According to r2SCAN+rVV10, CaNaP in No. 216 has a density of 2.04 g/cm³, an energy above competing phases of -42 meV/atom and a cohesive energy of 3.29 eV/atom.

According to r2SCAN+U, TlBiMoO6 in Cm has a volume of 15.0 Å³ per atom.

At the VASP (RPBE) level, Cu3Pt/Ru(0001) at −0.2% strain, 190 °C shows a lowest exchange energy with the second layer of 1.17 eV, a M-CO stretch of atop CO of 477 cm⁻¹ and a C-O stretch of atop CO of 2053 cm⁻¹.

At the r2SCAN meta-GGA level, AlGa3Sr2(10-11) surface in No. 187 shows a surface energy of 1.00 J/m².

At the r2SCAN meta-GGA level, the (13-41) surface of TbNi12B6 in R-3m (no spin) shows a work function of 4.98 eV.

According to r2SCAN meta-GGA, NiPaSb2 in No. 129 has a volume of 21.7 Å³ per atom.

According to GGA-PBE, the (110) facet of LiO (lithium peroxide) in No. 225 has a surface energy of 0.39 J/m².

At the r2SCAN+rVV10 level, Ga2Be2S5 in No. 81 shows a formation energy of -0.97 eV per atom.

At the GGA-PBE level, OsCe2(103) surface in No. 139 shows a surface energy of 0.91 J/m².

At the HSE06 defect energies in mass-action equilibrium level, Mg-doped CuScO2 (10^17.43 cm⁻³) grown at 490 °C with an anion share of 1 and a Cu share of 1 shows a supersaturation of -0.255 eV.

At the HSE06 hybrid DFT level, BaCaPb in Pnma shows a calculated band gap of 0.60 eV.

According to r2SCAN meta-GGA, Ru2La2Ge(112) surface in No. 71 has a work function of 3.16 eV.

According to r2SCAN meta-GGA, Ru2Rh2Ga3Sn2 in Cmmm has a volume of 15.7 Å³ per atom.

At the VASP (PBEsol) level, zinc-doped GaSb with a dopant concentration of 10^16.1 cm⁻³, annealed at 400 °C after growth at 700 °C, an anion share of 0.2 and a hydrogen partial pressure of 10^−1 bar (remark: in holes, at the solubility limit) shows a log10 of the doping limit per cm³ of 20.61.

According to VASP (PBEsol with hybrid band edges), SnS-based alloy (SnSe fraction: 50%, dopant: Na, doping level: 10^19/cm³, growth temp.: 700 °C, anion share: 1) (remark: in holes, at the solubility limit) has a log10 of the doping limit per cm³ of 20.50.

Measurements on BiBa2SbO6 (C2/m) find a volume of 15.54 Å³/atom (diffraction). At the r2SCAN meta-GGA level, monoclinic BiBa2SbO6 shows a volume of 15.7 Å³ per atom.

According to GGA-PBE, BiZrY in No. 129 has a formation energy of -0.59 eV per atom.

According to r2SCAN meta-GGA, the (110) facet of cassiterite (tin dioxide) has a surface energy of 1.35 J/m².

According to GGA-PBEsol, the AlInAs2-on-GaAs stack (GaAs strain −1%, cation-first sequence) has a size of the barrier's strain of 4.72 %.

According to r2SCAN meta-GGA, AlFe2Si3(001) surface in No. 129 has an adsorption energy of H by r2SCAN of -1.13 eV.

When TlVO5Te (Pna21) is measured, the density is 6.103 g/cm³ (single crystal, calculated from X-ray cell, X-ray diffraction). At the r2SCAN meta-GGA level, TlVO5Te in No. 33 shows a density of 6.18 g/cm³, an energy above competing phases of -11 meV/atom and a cohesive energy of 4.63 eV/atom.

According to GGA-PBE, LaCaBa2Si2(001) surface in No. 115 has a surface energy of 0.38 J/m².

According to r2SCAN meta-GGA, Ga2NiSm in No. 65 has a density of 7.85 g/cm³, an energy above competing phases of -26 meV/atom and a states at Fermi level of 0.51 per eV per atom.

At the r2SCAN meta-GGA level, MoNbAs2S4 in No. 10 shows a density of 4.68 g/cm³, an energy above competing phases of 37 meV/atom, a cohesive energy of 4.49 eV/atom and a states at Fermi level of 0.28 per eV per atom.